DFT-LDA run on CaZn3O4 (Amm2), -2% biaxial strain in the (010) plane finished: atomic volume = 12.8 Å3/atom
PW91 run on Ru₆Ir (No. 164), at p = 1.5 GPa finished: atomic volume = 13.9 Å3/atom
DFT-LDA run on tetragonal barium carbide (No. 139) finished: atomic volume = 21.7 Å3/atom
PET-MAD-S 1.6 (machine-learned potential) run on TaMo₆ (No. 69), ε_[010] = +2%, uniaxial finished: atomic volume = 16.2 Å3/atom
PET-OMat-S (machine-learned potential) run on Y2Sc2Al3N7 (R-3m), +2.4% biaxial strain in the (0001) plane finished: atomic volume = 11.5 Å3/atom
DFT (PBE) run on half-Heusler zirconium nickel tin (No. 216) finished: atomic volume = 19.4 Å3/atom; vs experiment: volume = 18.91 Å³/atom (diffraction)
PET-OMat-S (machine-learned potential) run on MgCoO2 (Pmc21) (remark: not the ground state) finished: atomic volume = 12.3 Å3/atom
DFT (PBEsol) run on hafnia (No. 29), ε_[010] = +1.6%, uniaxial finished: atomic volume = 11.0 Å3/atom; vs experiment: unstrained HfO2 (P21/c): volume = 11.53 Å³/atom (diffraction)